DFT results

crystal  symmetry  system  method  remark  result  observed
Ru2PtNi  Cmmm  +0.8% biaxial strain in the (100) plane  r2SCAN  -  electron-phonon mass enhancement parameter λ 0.731; electronic MFP λe (T = 300 K) 3.153 nm  -
InGa3NAs3  Pm  -  PBEsol  -  bulk modulus B0 77 GPa  -
MgZnS₂  No. 160  -3% biaxial strain in the (0001) plane  r2SCAN  -  strain energy 16.84 meV per atom; direction-averaged in-plane stress σip (positive for tension) -4.282 GPa  -
Ru5Ni  P-6m2  -  PET-OMat-S (machine-learned potential)  -  C44 126.0 GPa; VRH Poisson's ratio 0.270; longitudinal sound velocity vl (polycrystalline) 6.356 km s⁻¹; S-wave velocity of the polycrystalline material 3.567 km s⁻¹; Debye temperature from elastic constants 497.9 K  -
ScBiO₃  No. 9  +3% biaxial strain in the (001) plane  PBEsol  -  a-axis length 10.12 Å; lattice constant b 5.956 Å; lattice parameter c 9.889 Å; ρ_calc 7.152 g cm⁻³; nearest-neighbor distance averaged over all atoms 2.110 Å; minimum first-shell distance around Bi 2.176 Å  -
La2Zn2PSbO2  P4mm  +3% uniaxial strain along [100], other dimensions held  PET-OMAD-S (machine-learned potential)  -  strain energy 6.305 meV per atom; applied uniaxial stress (σ > 0 for tension) 3.095 GPa  -
HfRuVN₃  No. 44  on the lattice of HfTiVN3  HSE06  doubtful: the cell isn't fully relaxed  near-Fermi-level density of states (DOS, window half-width ≈ 0.2 eV) 0.157 states/eV per atom; spin polarization near EF 95.82 %; maximum atom-resolved spin moment 1.657 Bohr magnetons  -
SrO₂  No. 63  +2% biaxial strain in the (001) plane  PBEsol  -  mean atomic volume 18 Å3/atom  unstrained SrO2 (I4/mmm): volume 13.76 Å³/atom (diffraction)
Cd₂Mg₂SSe₃  No. 38  -  LDA  -  directionally averaged hole effective mass (harmonic mean) 0.335 mₑ  -
Mo2P3  P-6m2  -  optPBE-vdW  without LO-TO splitting  maximum zone-center phonon frequency (no LO-TO splitting) 528 cm^-1  -
alpha-cristobalite SiO₂  No. 92  +2% biaxial strain in the (110) plane, other dimensions held  HSE06  -  calculated bandgap 7.3 eV  unstrained SiO2 (phase not stated): band gap 9.0 eV (300 K)
NbRe4  I4/mmm  -  PBEsol  without LO-TO splitting  maximum zone-center phonon frequency (no LO-TO splitting) 220 cm^-1  -
KGaSi  P-6m2  -  PBEsol+D3(BJ)  -  formation energy -0.1 eV per atom  -
CuNbAl2  P4/mmm  -  HSE06  -  formation energy -0.4 eV per atom  -
TiGeSi  C2/m  on the lattice of MoGeSi  HSE06  -  near-Fermi-level density of states (DOS, window half-width ≈ 0.2 eV) 0.612 states/eV per atom  -
NiMoF₆  No. 148  -  WC  doubtful: the gap is so narrow that the bands may be crossed or inverted  calculated lowest direct bandgap 0.093 eV  -
SnPbGe₃Si₃  No. 6  +2% biaxial strain in the (001) plane, other dimensions held  HSE06  -  calculated bandgap 0.0 eV  -
stannite Cu₂HgSiTe₄  -  -  PET-OMAD-S (machine-learned potential)  -  mean atomic volume 28 Å3/atom  -
rock salt TiN  -  -1% biaxial strain in the (111) plane  SCAN+rVV10  -  mean atomic volume 9 Å3/atom  unstrained TiN (Fm-3m): volume 9.49 Å³/atom (diffraction)
SiC3N4  Pm  -  PBEsol+D3  -  electron effective mass m* 0.73 mₑ  -
HfSnSe₂Te₂  No. 12  +2% biaxial strain in the (100) plane, other dimensions held  HSE06+D3(BJ)  -  calculated bandgap 0.0 eV  -
A15 Ti₃Au  -  -  WC  -  near-Fermi-level density of states (DOS, window half-width ≈ 0.2 eV) 0.954 states/eV per atom  -
TiRhIrIn  No. 216  -  PBEsol  -  near-Fermi-level density of states (DOS, window half-width ≈ 0.2 eV) 0.942 states/eV per atom; mean magnitude of the group velocity on the Fermi surface 2.542 10⁵ m/s  -
HgMg3STe3  P3m1  -  HSE12  -  mean atomic volume 31 Å3/atom  -
FrKF2  R-3m  -  r2SCAN  -  wavenumber of the lowest-lying optical phonon at the Brillouin zone centre (negative if imaginary) 66.30 cm^-1; mean clamped-ion dielectric constant 2.268; directionally averaged long-wavelength refractive index 1.506; linear birefringence (e-ray index minus o-ray index) -0.032  -
Pd₅Al  No. 123  -  EAM (force field)  doubtful: it relaxed to a cell whose proportions differ from the given one's by over 8%  mean atomic volume 15 Å3/atom  -
MgCdZn₂Se₄  No. 121  -  DD-RSH-CAM  -  calculated bandgap 2.9 eV  -
Si₃Ge₇  No. 160  -  GFN1-xTB (tight binding)  -  mean atomic volume 24 Å3/atom  -
Ni₂GeO₆  No. 12  -  LDA+U  -  electron effective mass m* 1.32 mₑ  -
Sn3Ge3SeSTe4  Cm  -  PET-OMat-S (machine-learned potential)  -  G_VRH 15.67 GPa; Young's modulus (Voigt–Reuss–Hill average) 39.82 GPa; VRH Poisson's ratio 0.271; longitudinal sound velocity vl (polycrystalline) 2.954 km s⁻¹; S-wave velocity of the polycrystalline material 1.657 km s⁻¹; Debye temperature from elastic constants 178.7 K  -
LaPtSi  No. 109  -  PET-OMat-S (machine-learned potential)  -  mean atomic volume 22 Å3/atom  -
Mg₄SiGeO₈  No. 216  -  rigid-ion Morse (force field)  without LO-TO splitting  maximum zone-center phonon frequency (no LO-TO splitting) 895 cm^-1  -